Simulation summary

PET-OMat-S (machine-learned potential) run on orthorhombic Mo3WSe2Te6 in Imm2, P substitutional on Se (PSe), 1 out of 4 (remark: doubtful: it includes the strain energy of another functional's geometry) finished: substitution energy E_sub = 0.9 eV
GGA-PBEsol run on (110)-oriented orthorhombic PdCo surface in Pmmm, 6.4 Å thick film finished: work function = 5.2 eV
GGA-PBEsol run on ScGaAl2O6 in R3, neutral Ga-on-Sc antisite, 40-atom cell, from the pure elements finished: formation enthalpy = 4.0 eV
HSE06@PBE run on LiMgN in Pnma, (001) surface, 10.0 Å film finished: IP = 3.6 eV
GGA-PBEsol run on (010)-oriented orthorhombic ZrHfSi2 surface in Pmc21, 15.9 Å thick film finished: theoretical VBM–CBM gap = 0.0 eV
r2SCAN+rVV10 run on cubic YAgCs2Br6 in Fm-3m, neutral interstitial Cs (Cs(i)), 30-atom supercell, elemental reference states (remark: doubtful: it includes the strain energy of another functional's geometry) finished: formation enthalpy = 1.9 eV
GGA-PBE run on (010)-oriented orthorhombic Ti2N2O surface in Cmc21, 9.1 Å thick film finished: nearest-neighbor distance averaged over all atoms = 1.825 Å, film thickness measured between the outermost atomic centers = 8.810 Å, shortest interatomic distance = 1.762 Å
HSE06@PBE run on WMoS4 in Pm, sheet, 3 layers finished: theoretical VBM–CBM gap = 1.5 eV; vs experiment: WMoS4 (alloy, P63/mmc): optical gap 1.87 eV (1 layer, reflectance contrast at room temperature)
LDA run on trigonal VNbTaN3 in P3m1, O substitutional on N (O(N)) (next to 3 Ta and 3 V), 1 out of 12 finished: length of lattice vector a = 2.859 Å, c = 8.318 Å, doped-site bond distance d_avg, averaged over the 6 nearest neighbours = 2.162 Å, atomic volume change ΔΩ/Ω0 = 0.197 %
GGA-PBE run on (001)-oriented NaCl-type tin antimonide surface, 6.2 Å thick film finished: work function = 4.5 eV
HSE06@PBE run on Sb4SSe2Te3, 2D form (remark: doubtful) finished: conduction band minimum below the vacuum level = 3.9 eV
PET-OMat-S (machine-learned potential) run on trigonal VMn2SbTe5 in P3m1 (remark: doubtful: it includes the strain energy of another functional's geometry) finished: ΔEf = -0.1 eV atom⁻¹
GGA-PBEsol run on rhombohedral gallium(III) phosphide in R-3m, neutral Ga-on-P antisite (GaP), 28-atom supercell at +0.75% (0001) epitaxial strain finished: average outward relaxation of the first-neighbor shell around the defect = 0.076 Å, displacement d_max of the most displaced host atom = 0.087 Å
PBE+D3 run on tetragonal BiCaS2F in P4/nmm (remark: doubtful: the k-points may have missed a band edge, or a crossing of bands) finished: theoretical smallest valence-to-conduction band gap at the same k-point = 0.725 eV
revTPSS run on orthorhombic NiPtGeSi in Pmn21 (remark: doubtful: it includes the strain energy of another functional's geometry) finished: ΔEf = -0.5 eV atom⁻¹
GGA-PBE run on (100)-oriented D022 vanadium trialuminide surface, 3.8 Å thick film finished: surface energy σ = 1.9 J m⁻²
HSE run on (100)-oriented orthorhombic Al2GaPAs2 surface in Imm2, 8.0 Å thick film finished: theoretical VBM–CBM gap = 2.0 eV
GGA-PBE run on Ga2NP in R3m, (11-20) surface, 5.3 Å film finished: surface energy σ = 0.7 J m⁻²
GGA-PBEsol run on tetragonal Ti4CaSrBa2O12 in I4/mmm (remark: doubtful: it includes the strain energy of another functional's geometry) finished: ΔEf = -3.5 eV atom⁻¹
PBE+D3(BJ) run on trigonal ZrHfS4 in P-3m1, Cl substitutional on S (ClS) (site 2 of 4), 1 out of 24 finished: length of lattice vector a = 3.609 Å, c = 23.00 Å, doped-site bond distance d_avg, averaged over the 3 nearest neighbours = 2.678 Å, atomic volume change ΔΩ/Ω0 = -0.106 %
GGA-PBEsol run on tantalum(IV) sulfide, neutral S-on-Ta antisite (STa) in a sheet, 36 atoms per supercell finished: work function = 5.2 eV
PW91 run on (010)-oriented monoclinic BaPSe3 surface in P21/c, 4.1 Å thick film finished: theoretical VBM–CBM gap = 0.0 eV
GGA-PBE run on (010)-oriented monoclinic NbScY2O7 surface in Cm, 14.4 Å thick film finished: surface energy σ = 1.2 J m⁻²
GGA-PBE run on HfSnS4 in Imma, Sb substituting for S (next to 1 Hf and 2 Sn), 1 in 16 finished: substitution energy E_sub = 1.0 eV
GGA-PBE run on Na2LiCo3O6 in C2/m finished: ΔEf = -1.4 eV atom⁻¹
PET-MAD-S 1.6 (machine-learned potential) run on (010)-oriented FeB-type NiY surface in Pnma, 4.1 Å thick film finished: surface energy σ = 1.3 J m⁻²
LDA run on monoclinic Ge7C in Cm finished: electronic DOS in a window of about ±0.4 eV centered on the Fermi energy = 0.101 states/eV per atom
PET-OMat-S (machine-learned potential) run on YNi2P2 in I4/mmm, (100) surface, 3.8 Å film finished: surface energy σ = 1.4 J m⁻²
r²SCAN run on trigonal Pb2Ag5O6 in P-31m finished: electronic DOS in a window of about ±0.4 eV centered on the Fermi energy = 0.099 states/eV per atom
GGA-PBE run on rhombohedral Ga3AlIn2Sc2O12 in R3 finished: calculated density = 5.645 g cm⁻³, nearest-neighbor distance averaged over all atoms = 1.976 Å, length of lattice vector a = 5.240 Å, c = 27.75 Å, mean interatomic distance between aluminum and its 6 nearest neighbouring atoms = 1.975 Å, mean interatomic distance between gallium and its 6 nearest neighbouring atoms = 2.046 Å
PBE+rVV10L run on TiTaSi2, film with its surfaces parallel to the (100) planes, around 10 Å in thickness, indices relative to the ordered structure's axes finished: work function = 4.2 eV
GGA-PBEsol run on La2MnFeSi2 in P-4m2 finished: net magnetic moment μ = 0.3 μB/atom